HfTiN$_2$Cl$_2$ (space group P2$_1$/m, no. 11), nanosheet, 1-layer-thick film; PBE+D3(BJ); computed electronic band gap 1.13 eV
wurtzite ZnTe (space group P63mc), (10-10) surface, 7.4 Å film; HSE06@PBE; computed min. direct gap 2.634 eV; vs experiment: ZnTe (P63mc): band gap = 2.3 eV (nanostructure, micro-photoluminescence of single nanowires at room temperature)
ordered Hf$_{0.5}$Zr$_{0.5}$O$_2$ (space group I4$_1$/a, no. 88), neutral Zr vacancy defect (VZr), supercell size: 24 atoms; PBE; maximum atom-resolved spin moment 0.496 μ_B
Cd4S3Te (space group R-3m), (11-20) surface, 5.8 Å film; AM05 (remark: doubtful); work function φ 4.80 eV
YCl (space group R$\bar{3}$m, no. 166), nanosheet, 2L; LDA (VWN); D(E) averaged from about 0.2 eV below to about 0.2 eV above E$_F$ 1.745 states/eV per atom
NbSnS3Se (space group P3m1), neutral S vacancy (site 1 of 3), 24-atom cell; PBE+D3(BJ); mean outward displacement of first-shell atoms from the defect site -0.032 angstrom; greatest distance moved by any host atom 0.688 angstrom
cubic CsO$_4$Cl (space group F$\bar{4}$3m, no. 216); PBE; lattice parameter along the a axis 8.083 angstrom; mass density 2.922 g/cm³; min. internuclear distance 1.467 angstrom; vs experiment: a = 7.97 Å (cubic KClO4 type, form stable above about 220 C); CsO4Cl (H0_2, Pnma): density = 3.327 g/cm³
ordered W$_{0.25}$Mo$_{0.75}$N (space group P$\bar{3}$m1, no. 164), Ta substituting for W (TaW), substitution level 1/4; LDA; lattice parameter along the a axis 2.824 angstrom; c-axis lattice parameter 11.32 angstrom; ⟨d$_{NN}$⟩ (dopant site, 6-fold coordination) 2.201 angstrom; volume change per atom 0.364 %
Sn$_2$GeSe$_6$ (space group P$\bar{3}$1m, no. 162), neutral Sn antisite on the Se site (SnSe), supercell size: 27 atoms; r2SCAN+D3(BJ); mean outward displacement of first-shell atoms from the defect site 0.221 angstrom; greatest distance moved by any host atom 0.723 angstrom
ZrSn2Se5S, sheet; HSE03; computed electronic band gap 0.92 eV
Mg$_8$S$_4$Se$_3$Te (space group P3m1, no. 156), neutral native S interstitial (S$_\text{i}$), supercell size: 48 atoms; r2SCAN; computed largest spacing between adjacent energy levels near the Fermi level 2.103 eV; computed E$_{gap}$ (HOMO-LUMO) 2.103 eV
ordered Cd$_{0.5}$Hg$_{0.5}$S (space group R3m, no. 160); PBEsol; lattice parameter along the a axis 4.148 angstrom; c-axis lattice parameter 20.26 angstrom; mass density 6.223 g/cm³; mean nearest-neighbor separation 2.534 angstrom; min. internuclear distance 2.529 angstrom